Simulation summary

rhombohedral BaSbO3 (R-3, No. 148), -2.25% biaxial strain parallel to (11-20) by HISS+SOC -> computed lowest direct band-gap energy E_dir 3.397 eV, strain energy 11.26 meV per atom, mean in-plane stress (negative in compression) -5.651 GPa; vs experimental value: unstrained BaSbO3 (breathing-distorted cubic perovskite, Fm-3m): smallest direct gap 2.54 eV (powder, 300 K, diffuse reflectance spectroscopy)
monoclinic YAgS2 (C2, No. 5) by DFT-PBEsol -> bulk elastic modulus 76 GPa